DFT results

1. Co2PdFe9 [P4/mmm]: EAM (force field) minimum optical phonon frequency ω_min at the Γ point (imaginary modes negative) 105.3 1/cm
2. CuMnO₂ [#2], ε_biax = +1% in the (001) plane: SCAN highest spin moment of any atom 3.676 Bohr magnetons [expt.: unstrained CuMnO2 (triclinic low-temperature crednerite (C-1 setting), P-1): ordered moment = 3.03 μB (for Mn, 4 K, neutron powder diffraction)]
3. NiAl₃ [#47], ε_biax = +1.6% in the (001) plane: PET-OMAD-S (machine-learned potential) (remark: without LO-TO splitting) highest-frequency Γ mode without LO–TO splitting 440 1/cm
4. ZrNb2WC4 [R3m]: OFR2 V/N 11 Å3/atom